Calculated properties

Q: What does GGA-PBE give for Hf3ZrTiN5 (Imm2) (+4.5% shear strain between [010] and [100])?
A: The ⟨d_NN⟩ is 2.227 Å, the shortest bond length from Ti to its first coordination sphere is 2.187 Å and the largest Ti–ligand distance in the first coordination shell is 2.252 Å.

Q: What does PET-OMat-S (machine-learned potential) give for NaAuF4 (I4/mcm) (+1% (110) biaxial strain)?
A: The mean atomic volume is 15 Å^3/atom.
As measured, unstrained NaAuF4 (I4/mcm) has a volume of 13.90 Å³/atom (diffraction).